First-principles data

With DFT (LDA), we obtain for YHCl$_2$ (P6$_3$/mmc, no. 194) a volume per atom of 18.3 Å³/atom.

Calculations on ordered LiZnAs$_{0.25}$P$_{0.75}$ (Cm, no. 8) with DFT-HSE06 yield a volume per atom of 15.6 Å³/atom.

With DFT-HSE06, we obtain for Ti5NbAl2C4 (P3m1) a volume per atom of 12.6 Å³/atom.

Calculations on Ga$_6$P$_4$AsSb (P3m1, no. 156) with GFN1-xTB (tight binding) yield a volume per atom of 23.7 Å³/atom.

With DFT-PBEsol, we obtain for Hf2N2Se (Immm) a volume per atom of 17.1 Å³/atom.

Calculations on Ge$_2$C (I-4m2, no. 119) with DFT-PBEsol yield a volume per atom of 15.0 Å³/atom.

Calculations on MoAl5 (Amm2) with PET-OMAD-S (machine-learned potential) yield a volume per atom of 15.4 Å³/atom. Experiment gives MoAl5 (R-3c) a volume of 15.47 Å³/atom (diffraction).

With OFR2, we obtain for BaIn2Ga2 (I4/mmm) (+3.6% biaxial strain in the (110) plane) a volume per atom of 26.3 Å³/atom.

Calculations on BaPdBi$_2$O$_6$ (R3, no. 146) with BEEF-vdW yield a volume per atom of 17.2 Å³/atom.

With DFT-HSE06, we obtain for ScPt2Ni (Cmmm) a volume per atom of 15.0 Å³/atom.

Calculations on NbZrCN (R3m) with TM yield a volume per atom of 11.6 Å³/atom.

Calculations on BaY$_2$O$_4$ (Fd-3m, no. 227) (+0.75% biaxial strain in the (110) plane) with DFT-r2SCAN yield a volume per atom of 17.8 Å³/atom.

Calculations on Zn$_2$NH (R-3m, no. 166) with vdW-DF3-opt1 yield a volume per atom of 9.9 Å³/atom.

Calculations on Sc$_3$In$_2$AlN$_6$ (P2/m, no. 10) with DFT-r2SCAN yield a volume per atom of 11.4 Å³/atom.

With MACE-MPA-0 (machine-learned potential), we obtain for GeSiC (Cm, no. 8) (remark: doubtful: it relaxed to a cell whose proportions differ from the given one's by over 8%) a volume per atom of 14.3 Å³/atom.

Calculations on ordered In$_{0.25}$Al$_{0.75}$P$_{0.75}$As$_{0.25}$ (P3m1, no. 156) with DFT-PBEsol yield a volume per atom of 22.2 Å³/atom.

Calculations on SbRh$_3$ (Pm-3m, no. 221) (-1.2% biaxial strain in the (001) plane) with OFR2 yield a volume per atom of 14.8 Å³/atom.

With BEEF-vdW, we obtain for TaRh$_2$Al (Fm-3m, no. 225) a volume per atom of 15.3 Å³/atom.

Calculations on TeO$_2$ (Pmc2$_1$, no. 26) with rVV10 yield a volume per atom of 15.9 Å³/atom. Measurements on TeO2 (P41212) find a volume of 14.66 Å³/atom (diffraction).

With SevenNet-l3i5 (machine-learned potential), we obtain for ordered Ta$_{0.5}$Nb$_{0.5}$As$_{0.5}$P$_{0.5}$ (Pc, no. 7) (+1% biaxial strain in the (010) plane) a volume per atom of 17.1 Å³/atom.

Calculations on Ti$_3$GeO$_8$ (P-4m2, no. 115) with DFT-PBEsol yield a volume per atom of 11.2 Å³/atom.

With DFT-r2SCAN, we obtain for RbLaO2 (R3m) a volume per atom of 19.9 Å³/atom. When RbLaO2 (R-3m) is measured, the volume is 19.82 Å³/atom (diffraction).

With r2SCAN-L, we obtain for ordered Ga$_{0.25}$Al$_{0.75}$N (Amm2, no. 38) (-1% uniaxial strain along [100]) a volume per atom of 10.6 Å³/atom.

Calculations on AlN (F-43m) with DFT-PBEsol yield a volume per atom of 10.5 Å³/atom. Measurements on AlN (P63mc) find a volume of 10.43 Å³/atom (diffraction).